DFT results

- YScZr<sub>8</sub>N<sub>10</sub> (P4/m), (0 0 1) slab, slab: large: r2SCAN DFT-r2SCAN adsorption energy of atomic oxygen -1.556 eV
- InAsSe<sub>3</sub> (Cmc2<sub>1</sub>): HSE06+D3 E<sub>form</sub> -0.38 eV per atom
- ZrV<sub>2</sub>Ga<sub>4</sub> (I4/mmm): r2SCAN+rVV10 elongation of the Wulff shape 1, flatness of the equilibrium crystal shape 1.18, percentage of total facet area from the dominant form in the equilibrium morphology 52 %, mean specific surface energy of the Wulff polyhedron 1.948 J/m², E<sub>form</sub> (5 nm NP) -0.280 eV per atom, sphericity of the equilibrium crystal shape 0.95
- Hf<sub>2</sub>GeN (P6<sub>3</sub>/mmc): r2SCAN E<sub>form</sub> -1.19 eV per atom
- copper cadmium germanium selenide (Pmn2<sub>1</sub>): HSE06 calculated electronic band gap 0.98 eV; vs expt.: band gap = 1.2 eV (wurtz-stannite, 300 K, direct)
- GdThSb2 (R-3m): r2SCAN+rVV10 average volume per atom 31.1 Å³/atom
- CuTeSe (P2<sub>1</sub>3): r2SCAN+rVV10 bulk modulus B<sub>0</sub> 66 GPa
- Sr<sub>2</sub>Al<sub>6</sub>O<sub>11</sub> (Pnnm), start: r²SCAN: G₀W₀@r2SCAN minimum direct G0W0 band gap (r2SCAN starting point) 7.33 eV, energy difference between the lowest direct and fundamental quasiparticle gaps (G₀W₀, r²SCAN starting point) 0.00 eV
- SiSe2 (P-3m1): rev-vdW-DF2 average volume per atom 21.7 Å³/atom; vs expt.: SiSe2 (Ibam): volume = 28.25 Å³/atom (diffraction)
- NaPd<sub>3</sub>B (Pm-3m), (1 0 0) slab: r2SCAN electron work function 3.13 eV
- TaNb4Se2S2 (C2/m): r2SCAN+rVV10 E<sub>form</sub> -0.91 eV per atom
- MgPdAl (P6<sub>3</sub>/mmc): r2SCAN bulk modulus B<sub>0</sub> 103 GPa
- Sc<sub>11</sub>Cu<sub>4</sub>Al<sub>9</sub> (Cmmm): r2SCAN calculated electronic band gap 0.00 eV
- Al<sub>2</sub>GeSe (I-42d), (1 1 0) slab: RPBE hydrogen adsorption energy calculated with the RPBE functional 0.09 eV
- TaPd<sub>12</sub>In<sub>3</sub> (P4/mmm), (0 0 1) slab: the study of adsorption in BEEF-vdW (on RPBE's structures) BEEF-vdW ensemble uncertainty in the H adsorption energy 0.13 eV, BEEF-vdW ensemble uncertainty in the O adsorption energy 0.22 eV, spread of the difference between the H* and O* binding energies across the BEEF-vdW ensemble 0.30 eV
- SrPtGe3 (I4mm): r2SCAN E<sub>form</sub> -0.66 eV per atom
- TlCuZrTe3 (Cmcm): r2SCAN volumetric mass density 7.12 g cm⁻³, energy relative to competing phases -9 meV/atom, cohesive energy of the solid 3.77 eV per atom
- La5Nb2O12 (C2/m): r2SCAN G 56 GPa, Young modulus 148 GPa
- VAl<sub>35</sub>As<sub>18</sub>P<sub>18</sub> (Pm): r2SCANh calculated electronic band gap 1.93 eV
- Ni<sub>2</sub>MnTe<sub>3</sub> (P6<sub>3</sub>/mmc): r2SCAN bulk modulus B<sub>0</sub> 62 GPa
- Sm<sub>2</sub>Mn<sub>12</sub>P<sub>7</sub> (P-6): r2SCAN G 75 GPa, Young modulus 175 GPa
- Mg<sub>2</sub>Pt<sub>6</sub>B (P4/mmm), Ne<sub>i</sub>: r2SCAN interstitial neon binding energy -2.89 eV, V(host + one Ne atom) − V(host) 13.5 Å^3, change in total magnetization of the cell upon insertion of one Ne atom 0.00 Bohr magnetons
- Cu<sub>16</sub>Cd<sub>8</sub>Sn<sub>7</sub>MoTe<sub>32</sub> (I-42m): r2SCAN+rVV10 (remark: the magnetic order is undecided) net spin moment 0.03 μ_B/atom
- trirutile nickel tantalate, (1 1 0) slab: r2SCAN surface energy per unit area 1.09 J/m²
- PdAsSe (P2<sub>1</sub>3): HSE06 calculated electronic band gap 0.00 eV
- Mg<sub>16</sub>OSe<sub>8</sub>S<sub>7</sub> (I-42m): r2SCANh calculated E<sub>g</sub> (with SOC) 3.47 eV, volumetric mass density 2.79 g cm⁻³, energy relative to competing phases 64 meV/atom
- Ba<sub>3</sub>Al<sub>3</sub>N<sub>5</sub> (P-1): HSE06 calculated direct band gap 2.99 eV, calculated E<sub>g</sub> (with SOC) 2.83 eV, volumetric mass density 5.28 g cm⁻³, energy relative to competing phases 37 meV/atom
- Fe2WO6 (Pbcn): r2SCAN bulk modulus B<sub>0</sub> 199 GPa
- La<sub>2</sub>Pd<sub>4</sub>Ga<sub>3</sub> (Cmce), (1 3 0) slab: r2SCAN surface energy per unit area 1.07 J/m²
- Li<sub>2</sub>CuGa<sub>2</sub> (R-3m): r2SCAN calculated electronic band gap 0.00 eV
- CoSn (P6/mmm), (11-20) surface: r2SCAN electron work function 4.09 eV
- Hg3In2Se6 (R3): HSEsol average volume per atom 28.6 Å³/atom